First-principles data

Calculations on Sr3Nb2O8 in R-3m with HSE yield a heat of formation of -3.03 eV/atom.

Calculations on V_Co[0] in CoW3B3 in Cmcm (calculated in a cell of 42 atoms) with HSE yield an average DOS within approximately ±0.4 eV of the Fermi level of 0.267 states/eV per atom.

Calculations on Co_i[0] in GaCo4Y4 in C2/m (27-atom host supercell, chemical potentials taken from the elemental phases) with GGA-PBEsol yield a defect formation energy of 1.34 eV.

With vdW-DF-cx, we obtain for a neutral Ir-on-Cu antisite in IrCuAl2 in Fm-3m (32-atom cell) an average DOS within approximately ±0.4 eV of the Fermi level of 0.321 states/eV per atom.

With HSE, we obtain for V_Eu[0] in PbCl2-type europium(II) chloride (calculated in a cell of 24 atoms) a calculated maximum gap around the Fermi energy of 3.470 eV, a calculated highest occupied to lowest unoccupied eigenvalue gap of 0.085 eV, a total spin magnetic moment of the cell of 47 μ_B and a highest spin magnetic moment among all atomic sites of 6.729 μ_B.

Calculations on Al2CaSrO5 in Cm with DFT-LDA (remark: doubtful: it includes the strain energy of another functional's geometry) yield a heat of formation of -3.44 eV/atom.

Calculations on Pt_i[0] in PtRhSr6 in P-31c (calculated in a cell of 32 atoms) with r2SCAN+SOC yield an average DOS within approximately ±0.4 eV of the Fermi level of 0.565 states/eV per atom.

With HSE, we obtain for Eu_Ba in In4ZnBa in P21/m (on 1 of 4 sublattice sites) an energy of substitution of 0.11 eV.

With HSE, we obtain for a (11-20) film of NaTiS2 (about 10 Å thick, with Ag for the outermost Na) an average DOS within approximately ±0.2 eV of the Fermi level of 0.262 states/eV per atom.

Calculations on an isolated sheet of MoWS2Se2 in P2/m (1 ML) with rVV10 yield a calculated smallest valence-to-conduction band gap at the same k-point of 1.542 eV. When MoWS2Se2 (alloy, P63/mmc) is measured, the optical gap is 1.74 eV (nanostructure, UV-Vis absorbance).

Calculations on an InPtMg(100) slab in I4mm (d_slab = 15.6 Å) with MACE-MPA-0 (machine-learned potential) yield an E_surf of 1.02 J m-2.

With DFT-LDA, we obtain for a ZnAgAsO4(100) slab in I-4 (d_slab = 7.5 Å) an IP of 6.92 eV.

Calculations on Ga3Al5In4P6As6 in P1 with r²SCAN yield a CBM effective mass of 0.17 m₀.

Calculations on a TaYN2(11-20) slab in P63/mmc (d_slab = 7.9 Å) with r²SCAN yield an average nearest-neighbor distance of 2.147 Å, a distance between the top and bottom atomic planes of the slab of 6.859 Å and a shortest interatomic distance d_min of 1.969 Å.

Calculations on Ag_Rh in RhTi2 in I4/mmm (on 1 of 9 sublattice sites) with r²SCAN yield a length of lattice vector a of 3.061 Å, a c lattice constant of 9.859 Å, a mean distance between the dopant and its 8 nearest neighbours of 2.723 Å and an atomic volume change ΔΩ/Ω_0 of 1.247 %.

With PBEsol+D3(BJ), we obtain for Te_S in Cd3BeS4 in P-43m (on 1 of 16 sublattice sites) a calculated maximum gap around the Fermi energy of 1.305 eV and a calculated highest occupied to lowest unoccupied eigenvalue gap of 1.305 eV.

Calculations on SrAgO2 in P4/mmm with optB88-vdW yield an average DOS within approximately ±0.4 eV of the Fermi level of 0.151 states/eV per atom.

With HSE, we obtain for an Ag2CaGeF8(010) slab in Cmmm (d_slab = 3.8 Å) an average nearest-neighbor distance of 1.986 Å, a distance between the top and bottom atomic planes of the slab of 2.454 Å and a shortest interatomic distance d_min of 1.802 Å.

With HSE, we obtain for H_i[0] in CsH4AlO2F4 in C2/c (calculated in a cell of 24 atoms) (remark: doubtful) a highest spin magnetic moment among all atomic sites of 0.755 μ_B.

With WC, we obtain for 6H-BaFeO3 in P63/mmc an average DOS within approximately ±0.4 eV of the Fermi level of 0.223 states/eV per atom, a spin polarisation near the Fermi level of -83.59 % and a highest spin magnetic moment among all atomic sites of 3.542 μ_B.

With r2SCAN+D3(BJ), we obtain for an isolated sheet of Sn4HfSSe9 in Cm (2 monolayers) an energy of cleavage of 0.33 J m-2.

With r²SCAN, we obtain for SnFeNbLi in F-43m a hole effective mass (harmonic mean over directions) of 0.854 m₀.

With HSE, we obtain for CuAu2Ag4 in Immm a heat of formation of -0.01 eV/atom.

Calculations on a Co4Fe5(110) slab in I4/mmm (d_slab = 17.8 Å) with r²SCAN yield a net spin moment of 2.40 μ_B/atom.

Calculations on P_Te in AlCd2AgTe4 in I-42m (on 1 of 16 sublattice sites) with r²SCAN yield a length of lattice vector a of 6.432 Å, a c lattice constant of 12.46 Å, a mean distance between the dopant and its 4 nearest neighbours of 2.454 Å and an atomic volume change ΔΩ/Ω_0 of -2.236 %.

With PET-OMAD-S (machine-learned potential), we obtain for Zn4Pt5Zr in P4/mmm a G_H of 60.02 GPa, a Young's modulus E in the Hill approximation of 162.0 GPa, an elastic stiffness c11 of 253.2 GPa, an elastic stiffness c12 of 125.2 GPa, an elastic stiffness c13 of 162.5 GPa and an elastic stiffness c33 of 211.8 GPa.

Calculations on ScSbSe2Te in Cm with mBEEF (remark: doubtful: it includes the strain energy of another functional's geometry) yield a heat of formation of -0.90 eV/atom.

Calculations on a (100)-oriented film of Ag5Pt2 (~9 Å thick ({310} of the parent cubic lattice), outermost Ag replaced by Au) with GGA-PBEsol yield an electron work function of 5.27 eV.

Calculations on V_Ag[0] (site 4 of 4) in Al3Ag4 in R3m (calculated in a cell of 28 atoms) with r²SCAN yield a mean radial shift ⟨Δr⟩ of the defect's first neighbours (negative if inward) of -0.027 Å and a maximum host-atom displacement of 0.063 Å.

With r²SCAN, we obtain for a neutral Ge-on-Co antisite in CoNiZnGe in F-43m (32-atom cell) an average DOS within approximately ±0.4 eV of the Fermi level of 0.346 states/eV per atom, a spin polarisation near the Fermi level of -12.64 % and a highest spin magnetic moment among all atomic sites of 1.223 μ_B.

Calculations on Ta2MgS4 in Pnnm with SOGGA yield a bulk modulus K of 99 GPa.

With r2SCAN+rVV10, we obtain for Al_i[0] in AlPtMg in Pnma (24-atom host supercell, chemical potentials taken from the elemental phases) (remark: doubtful: it includes the strain energy of another functional's geometry) a defect formation energy of 1.71 eV.